Crystal  Symmetry  Case  Functional  Remark  Result  experiment
As₂HgPt  R3m  -  PW91  -  density of states N(E) averaged over approximately E_F ± 0.2 eV 0.544 states/eV per atom; ⟨v_F⟩ 5.968 10⁵ m/s  -
Sn₇Zn₅  I4mm  -  PBE  -  density of states N(E) averaged over approximately E_F ± 0.4 eV 0.450 states/eV per atom  -
Co₆Ge₆Mg  P6/mmm  -  r2SCAN  -  volume 13 Å³/atom  volume 13.27 Å³/atom (diffraction)
Fe₂O₉Se₃  P6₃/m  -1.5% uniaxial strain along [0001]  PBEsol  not the ground state  net magnetization 0.7 μB/atom  -
Ba2CaMoO6  Fm-3m  -  PET-OMAD-S (machine-learned potential)  -  volume 15 Å³/atom  volume 14.71 Å³/atom (diffraction)
As₃HgLiO₆  R3  -  PBEsol  -  electron band mass 0.84 m_0  -
ordered NbAs₀.₅P₀.₅  Pc  -  CHGNet 0.3.0+D3(BJ) (machine-learned potential)  -  volume 16 Å³/atom  -
GeSnS2Se2  -  sheet, +2.4% biaxial strain in its plane  HSE06  -  calculated band gap 1.1 eV  -
Al₅BN₈Sc₂  P3m1  -  PBE  -  volume 11 Å³/atom  -
HfSi  P63/mmc  started as wurtzite  PBEsol  doubtful: it includes the strain energy of another functional's geometry  ΔE relative to Cmmm 392.7 meV per atom  -
CuPt₃  Pmmm  at 10 GPa  PBE  -  volume 14 Å³/atom  -
8H-zinc sulfide  -  +1.5% uniaxial strain along [0001]  PET-OMAD-S (machine-learned potential)  -  volume 19 Å³/atom  unstrained ZnS (8-layer polytype, P63mc): volume 19.71 Å³/atom (diffraction)
Sb₂SnTe₄  -  two-dimensional crystal, +0.75% biaxial strain in its plane  revPBE+D3  -  electron band mass 0.11 m_0  -
N₂VZr  P3m1  on the lattice of NbVN2  r2SCAN  -  density of states N(E) averaged over approximately E_F ± 0.2 eV 0.699 states/eV per atom; ⟨v_F⟩ 2.778 10⁵ m/s  -
B₃Ga₂InN₆  P3m1  -  HSE06@PBE  -  calculated direct band gap 1.685 eV  -
Co  Fm-3m  -  revPBE  -  volume 11 Å³/atom  volume 11.13 Å³/atom (291 K, diffraction)
MoGeO4  Cmmm  -  LDA  -  net magnetization 0.0 μB/atom  -
germanium monosulfide  -  two-dimensional crystal, -1.2% biaxial strain in its plane  HSE06@PBE  -  IP 4.6 eV  -
hafnium nitride iodide  R3̄m  -  LDA  -  electron band mass 1.03 m_0  -
As₂Ga₃InSb₂  Amm2  +4.5% biaxial strain in the (010) plane  PBE+SOC  -  calculated band gap 0.0 eV  -
C₃Ge₅  P4̄3m  -  PBE  -  volume 15 Å³/atom  -
HfTaC2  P4/mmm  -  AM05  -  density of states N(E) averaged over approximately E_F ± 0.2 eV 0.263 states/eV per atom; ⟨v_F⟩ 8.088 10⁵ m/s  -
CsCl-type CoGa  -  +3% biaxial strain in the (110) plane  PBEsol  -  lowest Γ-point phonon frequency excluding acoustic modes (imaginary reported as negative) 188.2 cm^-1  -
AlBGa₂N₄  P3m1  at 4 GPa  r2SCAN  -  calculated band gap 3.6 eV  -